MS2 gives YVO4 (I41/amd) a formation energy of -3.12 eV/atom.
HSE06 gives BaMn2P2 (I4/mmm) an elastic constant C33 of 87.4 GPa, an elastic constant C44 of 22.1 GPa and an elastic constant C66 of 38.6 GPa.
B3LYP gives wurtzite ZnS (P63mc) a lattice constant a of 3.883 Å and a lattice constant c of 6.364 Å. When it is measured, a = 3.82, c = 6.26 Å (wurtzite, 300 K).
r²SCAN-L gives γ-CsPbI3 (Pnma) a lattice constant a of 9.102 Å, a lattice constant b of 12.552 Å and a lattice constant c of 8.490 Å. Measurements on CsPbI3 (Pnma) find a = 10.455, b = 4.801, c = 17.773 Å (powder X-ray diffraction, on the paper's own axes).
HSE06+D3 gives SrBi₂O₆ (P3̄1m) a theoretical band gap of 3.01 eV. As measured, SrBi2O6 (P-31m) has an optical gap of 1.93 eV (diffuse reflectance).
GGA-PBE predicts that antifluorite Na₂O has a lattice constant a of 5.596 Å. When it is measured, a = 5.55 Å (295 K).
r²SCAN gives LuAg₂ (I4/mmm) a cohesive energy of 3.67 eV per atom.
RPBE gives TlBiTe₂ (R3̄m) a volume of 38.4 Å³/atom.